First-principles data

Compound	Space group	Case	expt.	Method	Remark	Result
AlLiP3Ta	Ama2, No. 40	-	-	DFT (PBEsol)	-	density 4.412 g/cm³; mean distance to the nearest neighbour 2.386 Å; lattice constant a 5.018 Å; lattice constant b 7.119 Å; lattice constant c 12.97 Å; mean distance from the Ta site to its 5 nearest neighbours 2.456 Å
AlCo	R-3m, No. 166	-	-	DFT (PBE)	-	magnetic moment 0.34 μB/atom
O4Sn3Zn	P4mm, No. 99	-	-	rev-vdW-DF2	-	density 5.699 g/cm³; mean distance to the nearest neighbour 2.157 Å; lattice constant a 3.869 Å; lattice constant c 9.451 Å; mean distance from the Zn site to its 4 nearest neighbours 2.007 Å
N3TaZr2	I4/mmm, No. 139	+4.5% uniaxial strain along [100], other dimensions held	-	r²SCAN+rVV10	-	calculated band gap 0.00 eV
S2Zr	I41/amd, No. 141	-	-	GFN1-xTB (tight binding)	doubtful: it relaxed to a cell whose proportions differ from the given one's by over 8%	volume 24.0 Å³/atom
Co2MoSi2V	Pmn21, No. 31	-0.75% biaxial strain in the (001) plane	-	DFT (PBEsol)	-	volume 11.9 Å³/atom
IrMn6Ni	P4/mmm, No. 123	-	-	r2SCAN meta-GGA	doubtful	density of states within about 0.2 eV of the Fermi level 0.949 states/eV per atom; spin polarisation near the Fermi level -4.79 %; largest spin moment on one atom 2.920 μB
KNbCl6	I-4m2	-	-	PBE+D3(BJ)	-	highest zone-centre vibration of the computed cell 361.9 cm⁻¹; energy relative to the P21 structure 4.54 meV/atom
Ge2O8SiSn	Cmm2, No. 35	-	-	r²SCAN+rVV10	-	volume 9.5 Å³/atom
CoNi2Si6	Immm, No. 71	-1.5% biaxial strain in the (001) plane	-	DFT (PBEsol)	-	density of states within about 0.2 eV of the Fermi level 0.142 states/eV per atom; energy relative to the unstrained cell 6.266 meV/atom; mean in-plane stress, positive in tension -5.241 GPa
Sr2NiSn2O7	P-421m	-	-	r2SCAN meta-GGA	-	largest spin moment on one atom 1.640 μB
rock-salt LiBr	Fm-3m	+5.4% shear strain between [001] and [110]	LiBr (Fm-3m): highest zone-centre phonon = 171 cm⁻¹ (film, 295 K, far-infrared transmission minimum)	DFT (PBEsol)	without LO-TO splitting	highest zone-center phonon 180 cm-1
paraelectric ISSb	Pnma, No. 62	+2.4% uniaxial strain along [010], other dimensions held	-	rev-vdW-DF2	-	energy relative to the unstrained cell 2.982 meV/atom; uniaxial stress, positive in tension 1.323 GPa
Co12Nb2P7	P-6, No. 174	-	-	DFT (PBE)	-	largest spin moment on one atom 0.900 μB
W3VSi5	Imm2	-	-	SevenNet-0 (machine-learned potential)	-	shear modulus (Hill average) 43.02 GPa; Young's modulus (Hill average) 120.4 GPa
CrO6W	P4/mmm, No. 123	-	-	PBEsol+U	doubtful	largest spin moment on one atom 0.544 μB
F6Li2Mn	P42/mnm, No. 136	-	F6Li2Mn (P-3m1): volume = 10.44 Å³/atom (diffraction)	DFT (PBEsol)	-	volume 10.2 Å³/atom
Au2CaSi2	I4/mmm, No. 139	-	-	BLYP	doubtful: it includes the strain energy of another functional's geometry	formation energy -0.41 eV/atom
CuH2InO2	P-4m2, No. 115	at 2 GPa	-	DFT (PBE)	-	lattice constant a 4.808 Å; lattice constant c 2.847 Å; density 5.357 g/cm³; mean distance to the nearest neighbour 1.460 Å; shortest distance from In to its first shell of neighbours 2.410 Å; longest distance from In to its first shell of neighbours 2.938 Å
C2TiW	Pmm2, No. 25	-	-	DFT (PBEsol)	-	lowest optical phonon at the zone centre (negative if imaginary) 152.4 cm⁻¹
LaO8Si2Ta	I-4m2, No. 119	-	-	DFT (PBE)	-	calculated smallest direct gap 3.098 eV
In2O6ScY	P-3m1, No. 164	-	-	DFT (PBEsol)	-	calculated smallest direct gap 2.227 eV
In6P5As	P3m1	-	-	HSE06 hybrid DFT	-	calculated smallest direct gap 0.943 eV
CuAu-I-type AsGa2Sb	-	-	-	DFT (PBEsol)	-	volume 25.6 Å³/atom